When CoK2O2 (space group Ibam) is calculated with r2SCAN+U, the net magnetic moment μ is 0.00 μ_B/atom.
We ran DFT-r2SCAN on Al8Ni4Zr (space group I4/mmm) and found that its density is 5.04 g cm⁻³, its ΔE vs. competing phases is 24 meV atom⁻¹, its cohesive energy is 4.69 eV/atom and its total DOS at the Fermi energy is 0.46 per eV per atom.
When Ce4H7N7 (space group P1) is calculated with DFT-PBEsol, the density is 5.74 g cm⁻³.
We ran DFT-r2SCAN on Cu2LiP (space group P-3m1) and found that its density is 5.30 g cm⁻³, its ΔE vs. competing phases is 47 meV atom⁻¹, its cohesive energy is 3.52 eV/atom and its total DOS at the Fermi energy is 0.09 per eV per atom.
We ran DFT-r2SCAN on Li4K2O3 (space group I4/mmm) and found that its calculated electronic band gap is 3.76 eV.
When ThRhP (space group P-6m2) is calculated with DFT-r2SCAN, the net magnetic moment μ is 0.00 μ_B/atom.
We ran DFT-PBE on the (001) facet of Ni2TlSe2 (space group I4/mmm) (different cut, spin-unpolarized) and found that its surface energy σ is 0.22 J m⁻².
We ran r2SCAN+rVV10 on RuBaP (space group P4/nmm) and found that its net magnetic moment μ is 0.00 μ_B/atom.
When alpha-zirconium phosphite is calculated with DFT-r2SCAN, the net magnetic moment μ is 0.00 μ_B/atom.
When UAu4Zn2 (space group I4/mmm) is calculated with DFT-r2SCAN, the density is 14.87 g cm⁻³, the ΔE vs. competing phases is -43 meV atom⁻¹, the cohesive energy is 3.54 eV/atom and the total DOS at the Fermi energy is 0.49 per eV per atom.
When Dy3Na7Cl16 (space group P-1) is calculated with DFT-r2SCAN (remark: 4f moments left out), the net magnetic moment μ is 0.00 μ_B/atom.
When monoclinic aluminum niobate is calculated with r2SCAN+rVV10, the V/N is 11.7 Å^3/atom.
We ran r2SCAN+rVV10 on Ba3ZrTi2O9 (space group Cm) and found that its formation energy from the elements is -3.54 eV/atom.
When NbOBrF2 (space group P21) is calculated with r2SCAN+rVV10, the V/N is 22.4 Å^3/atom.
When GaAs with 30% GaP, doped with 10^19.24 cm⁻³ Mg, grown at 1000 °C with anion share 0.8 and 10^−2 bar of hydrogen, annealed at 500 °C is calculated with HSE (33% exact exchange) defect energies in mass action (remark: in holes, at the solubility limit), the log10 of the doping limit per cubic centimeter is 19.16.
When Hf2ScAs3Se6 (space group P-31m) is calculated with DFT-r2SCAN, the formation energy from the elements is -1.16 eV/atom.
We ran DFT-PBE on NiTh (space group I41/amd) and found that its V/N is 21.6 Å^3/atom. When NiTh (Pnma) is measured, the volume is 21.61 Å³/atom (diffraction).
We ran DFT-r2SCAN on sodium lanthanum titanate (space group Cmcm) and found that its density is 4.82 g cm⁻³, its ΔE vs. competing phases is 31 meV atom⁻¹ and its cohesive energy is 6.43 eV/atom.
We ran VASP (PBEsol with hybrid band edges) on Si, doped with 10^18.5 cm⁻³ B, grown at 1200 °C (remark: in holes, at the solubility limit) and found that its log10 of the doping limit per cubic centimeter is 19.95.
We ran DFT-r2SCAN on lead metaantimonate (space group P-31m) and found that its effective mass of electrons is 0.44 m₀.
When 10 um 3C-C with 2E15/cm3 doping is calculated with Quantum ESPRESSO (PBE), the reverse breakdown voltage is 2110 V and the drift velocity of electrons at breakdown is 1.72 10⁷ cm/s.
When the (115) facet of Al5Pt4Ir9Zr2 (space group P4/mmm) is calculated with DFT-r2SCAN, the E_vac − E_F is 5.01 eV.
When the (100) facet of RhLa (space group Fm-3m) is calculated with DFT-PBE, the surface energy σ is 0.70 J m⁻².
We ran DFT-r2SCAN on the (130) facet of CrB-type vanadium monoboride and found that its surface energy σ is 4.06 J m⁻².
We ran DFT-r2SCAN on Hf2Sm2O7 (space group Fd-3m) (remark: 4f moments left out) and found that its net magnetic moment μ is 0.00 μ_B/atom.
When Cs2K2Pt2B (space group I4/mmm) is calculated with r2SCAN+rVV10, the density is 3.95 g cm⁻³, the ΔE vs. competing phases is 52 meV atom⁻¹, the cohesive energy is 3.28 eV/atom and the total DOS at the Fermi energy is 0.43 per eV per atom.
We ran our DFT code (PBEsol) on Ru: the Ru(0001) surface with 4 Cl added, structure c27e5b and found that its energy change from the start is -3.25 eV.
When the (11-1) facet of protactinium pentoxide (space group C2/c) is calculated with DFT-PBE, the surface energy σ is 0.64 J m⁻².
When dilute Bi in Ag (480 °C, +1.5 GPa) is calculated with PBEsol barriers and modes in the five-frequency model (remark: positive pressure is hydrostatic tension), the log₁₀[D_solute/(cm² s⁻¹)] is -11.31.
When Nb3Cl7 (space group I4/m) is calculated with r2SCAN+rVV10, the formation energy from the elements is -1.54 eV/atom.
When the (0001) facet of Au4ThCs (space group P6/mmm) is calculated with r2SCAN+rVV10, the surface energy σ is 0.45 J m⁻².
We ran DFT-r2SCAN on LiInC2N4 (space group Pbcn) and found that its density is 3.54 g cm⁻³, its ΔE vs. competing phases is -23 meV atom⁻¹ and its cohesive energy is 5.09 eV/atom.